Calculated properties

[DFT-HSE06] NbPb2ScO6 (space group Pmm2): computed min. direct gap = 3.489 eV [experiment: NbPb2ScO6 (alloy, Pm-3m): band gap 3.2 eV (optical absorption edge)]
[mBJ] AlBN2 (space group Pm): computed min. direct gap = 4.104 eV
[PBE+D4] ordered AlAs0.2Sb0.8 (space group R3m): computed min. direct gap = 0.432 eV
[HSE06@PBE] AlGaInN3 (space group P3m1), biaxially strained by -1.5% in the (0001) plane: computed min. direct gap = 1.785 eV
[DFT-PBEsol] KNbO3 (space group Amm2), started as Pm: computed min. direct gap = 3.029 eV
[PBE0@PBE] vacancy-ordered double perovskite Rb2TeCl6 (space group Fm-3m), -3.6% biaxial strain in the (001) plane, other dimensions held: computed min. direct gap = 4.263 eV
[DFT-PBE] ordered Hf0.5Zr0.5Se2, two-dimensional (2D) nanosheet, both in-plane lattice constants changed by +1.6%: computed min. direct gap = 0.711 eV
[HSE06@PBE] GeSi4C5 (space group P3m1): computed min. direct gap = 3.795 eV
[PBE0@PBE] GeC (germanium carbide) (space group P63mc), lattice parameters set to SiC values: computed min. direct gap = 5.569 eV
[HSE06@PBE] GeSi2 (space group P3m1): computed min. direct gap = 1.858 eV
[DFT-PBE] CdBe3S2Se2 (space group R3m): computed min. direct gap = 1.366 eV
[HSE06@PBE] Ge3Si3N8 (space group Cc), +2% biaxial strain in the (100) plane: computed min. direct gap = 4.433 eV